Simulation summary

trigonal SnPtSe4 (space group P-3m1), iodine replacing selenium (I_Se) (next to 3 Sn), 1 in every 16 substituted; PBE+D3(BJ); ΔE_sub 0.08 eV
BiIn2SbTe6, atomically thin sheet; HSE06 (remark: doubtful); valence band maximum below the vacuum level 5.38 eV
In2Ga3P5 (space group R3m); PBEsol; calculated lowest direct band-gap energy E_dir 0.777 eV [observed: Ga0.6In0.4P (alloy, F-43m): optical gap = 1.85 eV (continuous film 3-3.5 nm thick on GaP(111), ion-implanted and annealed, light absorption edge extrapolation)]
wurtzite silver bromide; PET-MAD-S 1.6 (machine-learned potential); volume 30.4 Å^3/atom [observed: AgBr (Fm-3m): volume = 24.04 Å³/atom (diffraction)]
cubic indium nitride; BLYP; largest normal-mode wavenumber at the simulation cell's Brillouin-zone center 515.4 1/cm
3R-niobium disulfide (space group R3m); rev-vdW-DF2; cell parameter a 3.322 angstrom; lattice constant c 18.06 angstrom; density ρ 4.532 g/cm3; mean nearest-neighbour (NN) spacing 2.476 angstrom; average spacing between adjacent layers 6.019 angstrom [observed: a = 3.33, c = 17.891 Å (rhombohedral), density = 4.4 g/cm³ (rhombohedral, 298 K)]
chalcopyrite copper aluminum disulfide, (1 1 0) surface, film 5.7 angstroms in thickness; PBE; valence band maximum below the vacuum level 5.70 eV
rhombohedral Zr2CN (space group R-3m), (11-20) surface, film 6.5 angstroms in thickness; PBE; vacuum work function 3.25 eV
hexagonal boron phosphide (space group P6_3/mmc), atomically thin sheet, 1 ML; rev-vdW-DF2; EA 4.33 eV
cubic CsKNaAlH6 (space group F-43m); PBEsol; B0 28 GPa
rhombohedral bismuth triiodide; PBEsol+D3(BJ); calculated band gap 2.27 eV [observed: band gap = 1.7 eV (direct)]
tetragonal Fe4Co (space group I4/m), (1 1 0) surface, film 8.9 angstroms in thickness; PBEsol; mean nearest-neighbour (NN) spacing 2.397 angstrom; slab thickness between the outermost nuclei 7.834 angstrom; shortest interatomic distance 2.350 angstrom